Computed values

According to PBEsol, MgHg5SeTe5 (space group P3m1) (-2.25% uniaxial strain along [1-100]) (remark: doubtful: the k-mesh, or the interpolation on it, may be too coarse) has a reflectance at 589 nm of 37.54 %, a refractive index at a wavelength of 589 nm of 3.252 and an optical extinction coefficient at a wavelength of 589 nm of 1.657.

At the r2SCAN+D3(BJ) level, Mo2S4Te2W (space group P3m1) shows a unit-cell parameter a of 3.276 Å, a lattice parameter c of 20.10 Å, a density of 6.748 g/cm³ and a mean NN distance of 2.513 Å.

According to r2SCAN+rVV10, SeTeTi (space group P-3m1) has a mean atomic volume of 25.0 Å³/atom.

According to PBEsol+DMFT, the Mn-Fe-Ni compound MnFe3Ni8 (space group Fmmm) has a calculated energy band gap of 0.00 eV.

At the SOGGA level, the scandium chromium germanide ScCr2Ge2 (space group I4/mmm) (biaxial ε_∥ = -1%, (001) plane) shows a calculated energy band gap of 0.00 eV.

According to r2SCAN+SOC, the Ta-Ti-Co-Cu compound TaTiCo3Cu (space group R3m) ([0001] axis strained uniaxially by +2.4%) has a mean atomic volume of 12.5 Å³/atom.

At the HSE06 level, PS5W (space group C2/c) shows a mean atomic volume of 21.5 Å³/atom.

At the rVV10 level, InSbSe4 (space group C2/m) shows a density of 5.643 g/cm³, a mean NN distance of 2.830 Å, a unit-cell parameter a of 11.48 Å, a b lattice parameter of 4.089 Å, a lattice parameter c of 6.932 Å and a conventional unit cell angle β of 92.10 °.

According to LDA, the Ti-Pt-Ag compound TiPtAg2 (space group P2_1/m) has a DOS within ~0.2 eV of E_F of 0.551 states/eV per atom.

At the PBEsol level, GeO3Ti (space group Pm-3m) shows an isotropic shear modulus μ (Hill approximation) of 88.36 GPa, an isotropic Young's modulus in the Voigt–Reuss–Hill (VRH) scheme of 230.8 GPa, a second-order elastic constant C11 of 347.6 GPa, a second-order elastic constant C12 of 123.3 GPa and a second-order elastic constant C44 of 75.27 GPa.

According to HISS, Mn2Pd3Ni3 (space group Pmmm) (remark: doubtful: it relaxed to a cell whose proportions differ from the given one's by over 8%) has a magnetic moment of 1.51 μ_B/atom.

According to r²SCAN, BaGa2O7P2 (space group R32) (remark: doubtful: the cell's symmetry or starting geometry may have kept it from a lower structure) has an effective mass of electrons of 2.14 m0.

At the PBEsol level, the Ti-Al compound Ti3Al7 (space group C2/m) (biaxial ε_∥ = -2.4%, (001) plane) shows a DOS within ~0.2 eV of E_F of 0.472 states/eV per atom, an elastic strain energy of 15.34 meV atom⁻¹ and a mean biaxial stress (tension positive) of -6.396 GPa.

At the r2SCAN+D3(BJ) level, In3GaSe3S (space group R3m) (+1.2% shear strain between [11-20] and [0001]) shows a hole effective mass (harmonic mean over directions) of 0.267 m0, an elastic strain energy of 0.101 meV atom⁻¹ and a tangential stress of 0.105 GPa.

According to LDA, the potassium manganese bismuth chloride KMnBiCl6 (space group P312) (ferromagnetic) (remark: doubtful: it relaxed to a cell whose proportions differ from the given one's by over 8%) has a maximum local spin moment of 4.489 Bohr magnetons.

At the HSE06 level, AlAsIn3P2Sb (space group Ima2) (biaxial ε_∥ = -1%, (001) plane) shows a calculated direct gap E_g,dir of 0.733 eV, an elastic strain energy of 1.572 meV atom⁻¹ and a mean biaxial stress (tension positive) of -0.970 GPa.

At the GAM level, Hg3S2Te3Zn2 (space group Imm2) (under 6 GPa pressure) shows a DOS within ~0.2 eV of E_F of 0.379 states/eV per atom.

According to r²SCAN, MgPb3S2SeTe (space group I4mm) ([110] axis strained uniaxially by +0.8%) has a unit-cell parameter a of 6.020 Å, a lattice parameter c of 25.02 Å, a density of 6.713 g/cm³, a mean NN distance of 2.772 Å, a minimum first-shell distance around Mg of 2.463 Å and a longest Mg–X distance (X = first-shell neighbor) of 2.580 Å.

At the MACE-MPA-0 (machine-learned potential) level, the Ni-Cu-Ga compound Ni3Cu2Ga (space group Cmmm) ([001] axis strained uniaxially by +1%) shows an elastic strain energy of 0.298 meV atom⁻¹ and a uniaxial stress σ (positive in tension) of 0.829 GPa.

According to PBEsol+DMFT, Pt3S4Se6V2 (space group P3m1) (+1.5% biaxial strain in (0001), no Poisson relaxation) has a long-time d-shell moment in the paramagnet (maximum over sites) of 1.493 Bohr magnetons, a maximum instantaneous local moment of a d shell of 2.134 Bohr magnetons and a quasiparticle mass renormalisation of 2.371.

At the r2SCAN+rVV10 level, GeNS3 (space group R-3) (remark: doubtful) shows a DOS within ~0.2 eV of E_F of 0.213 states/eV per atom.

At the WC level, CoCu4S7Si2 (space group C2) (remark: not the ground state) shows a maximum local spin moment of 2.216 Bohr magnetons.

At the evGW@r2SCAN level, monoclinic Ag2CO3 ([001] axis strained uniaxially by +2%) shows a calculated energy band gap of 2.89 eV. Experimentally, unstrained Ag2CO3 (monoclinic, P21/m) has a band gap of 2.5 eV.

According to PBEsol, the vanadium oxide V9O17 (space group P-1) (+1.5% biaxial strain in (001), no Poisson relaxation) has a DOS within ~0.4 eV of E_F of 0.545 states/eV per atom, a spin polarization near the Fermi level of 76.77 % and a maximum local spin moment of 1.095 Bohr magnetons.

At the PBEsol level, AlAsO4 (space group C2221) (-3% biaxial strain in the (001) plane) shows a mean atomic volume of 14.6 Å³/atom. When unstrained AlAsO4 (P3121) is measured, the volume is 13.68 Å³/atom (diffraction).

At the HSEsol level, the Hf-Ni-Ru-Zn compound HfNi2Ru4Zn (space group Amm2) (biaxial ε_∥ = -2.25%, (001) plane) shows a calculated energy band gap of 0.00 eV.

At the PBEsol level, Pb6S3SeTe2 (space group Cm) shows an effective mass of electrons of 0.47 m0.

At the r2SCAN+rVV10 level, CS2 (space group P42/mnm) (remark: doubtful) shows an effective mass of electrons of 1.14 m0.

According to r2SCAN+D3(BJ), Al2GeO6Zn (space group P-3m1) has a mean atomic volume of 10.5 Å³/atom.

At the r²SCAN level, Mg3Pb3Cu4In4 (space group Cm) (Cm order with 88% unlike pairs) (remark: doubtful: it includes the strain energy of another functional's geometry) shows an E − E(C2/m order, 100% unlike pairs) of 4.701 meV atom⁻¹.

According to r²SCAN, AlSn2NbO6 (space group Amm2) has a formation enthalpy of -2.31 eV atom⁻¹.

At the sX-LDA level, SbInF6 (space group R-3) (-2.25% biaxial strain in the (0001) plane, other dimensions held) shows a calculated direct gap E_g,dir of 4.659 eV.